Computed values

We ran DFT (r2SCAN) on β-NaFeO2-type cadmium germanium nitride and found that its shear modulus is 76 GPa and its Young's modulus is 196 GPa. When LuPdGa2 [Cmcm, no. 63] is calculated with r2SCAN+rVV10, the shear modulus is 60 GPa and the Young's modulus is 153 GPa. When MnNb3O6 [C2/m] is calculated with DFT (r2SCAN), the shear modulus is 83 GPa and the Young's modulus is 218 GPa. When TbAlGe2O7 [P21/c] is calculated with r2SCAN+rVV10, the shear modulus is 69 GPa and the Young's modulus is 180 GPa. When Ag16Ta15ReO48 [R-3, no. 148] is calculated with DFT (r2SCAN), the shear modulus is 77 GPa and the Young's modulus is 204 GPa. When Hf3FeCo8 [R3m] is calculated with DFT (r2SCAN), the shear modulus is 78 GPa and the Young's modulus is 205 GPa. When SnSiSe4 [I-4, no. 82] is calculated with DFT (r2SCAN), the shear modulus is 12 GPa and the Young's modulus is 29 GPa. We ran DFT (r2SCAN) on AgSn11O24 [P2/m] and found that its shear modulus is 87 GPa and its Young's modulus is 227 GPa. We ran DFT (r2SCAN) on In2BiP [I-42d] and found that its shear modulus is 24 GPa and its Young's modulus is 62 GPa. When AgHg2GaTe4 [I-42m, no. 121] is calculated with DFT (r2SCAN), the shear modulus is 16 GPa and the Young's modulus is 42 GPa. When Ac3P2S [Immm] is calculated with DFT (r2SCAN), the shear modulus is 43 GPa and the Young's modulus is 107 GPa. When Hf2(CN2)N2 [P-3m1, no. 164] is calculated with DFT (r2SCAN), the shear modulus is 32 GPa and the Young's modulus is 89 GPa. We ran DFT (r2SCAN) on Ga3AlN4 [Pm, no. 6] and found that its shear modulus is 118 GPa and its Young's modulus is 296 GPa. When ScV2Al4 [I4/mmm, no. 139] is calculated with DFT (r2SCAN), the shear modulus is 89 GPa and the Young's modulus is 209 GPa. When NaSrFeF6 [P2_12_12_1, no. 19] is calculated with DFT-PBEsol, the shear modulus is 18 GPa and the Young's modulus is 48 GPa. When BaAs2Se4 [P2_1/c, no. 14] is calculated with r2SCAN+rVV10, the shear modulus is 14 GPa and the Young's modulus is 36 GPa. We ran DFT (r2SCAN) on Hf2Sn [Pnma] and found that its shear modulus is 57 GPa and its Young's modulus is 148 GPa. We ran r2SCAN+rVV10 on Pb3Ti2O7 [Cmc2_1, no. 36] and found that its shear modulus is 15 GPa and its Young's modulus is 43 GPa. We ran DFT (r2SCAN) on Sr24Hf5ZrO36 [P-3, no. 147] and found that its shear modulus is 52 GPa and its Young's modulus is 131 GPa. When NiO (Fm-3m) is measured, the shear modulus is 90.8 GPa (at 298 K, from the elastic constants) and the Young's modulus is 231.9 GPa (single crystal, 298 K). We ran DFT (r2SCAN) on NiO [Fm-3m] and found that its shear modulus is 101 GPa and its Young's modulus is 262 GPa. We ran DFT (r2SCAN) on CaCu6Ge2 [P4/mmm, no. 123] and found that its shear modulus is 45 GPa and its Young's modulus is 119 GPa. When ZnBe2Se3 [Cc, no. 9] is calculated with r2SCAN+rVV10, the shear modulus is 46 GPa and the Young's modulus is 114 GPa. We ran DFT (r2SCAN) on Zr4MnCu [P4/mcc] and found that its shear modulus is 11 GPa and its Young's modulus is 31 GPa. We ran r2SCAN+rVV10 on antifluorite Li2Se [Fm-3m] and found that its shear modulus is 29 GPa and its Young's modulus is 68 GPa. We ran r2SCAN+rVV10 on Gd2ZnBi4 [P-4m2] and found that its shear modulus is 31 GPa and its Young's modulus is 80 GPa. We ran DFT (r2SCAN) on Sc3MoN4 [C2/m] and found that its shear modulus is 174 GPa and its Young's modulus is 416 GPa. When NaCdBi [Pnma, no. 62] is calculated with r2SCAN+rVV10, the shear modulus is 13 GPa and the Young's modulus is 34 GPa. When Hf2B3 [Cmcm, no. 63] is calculated with DFT (r2SCAN), the shear modulus is 214 GPa and the Young's modulus is 490 GPa. When V3Te [Pm-3n, no. 223] is calculated with DFT (r2SCAN), the shear modulus is 107 GPa and the Young's modulus is 270 GPa. We ran r2SCAN+rVV10 on NiAsSe3 [C2/m] and found that its shear modulus is 20 GPa and its Young's modulus is 50 GPa. When Tm3PtAg2 [P-3m1, no. 164] is calculated with r2SCAN+rVV10, the shear modulus is 39 GPa and the Young's modulus is 104 GPa. When pyrochlore LHO is calculated with DFT (r2SCAN), the shear modulus is 95 GPa and the Young's modulus is 241 GPa.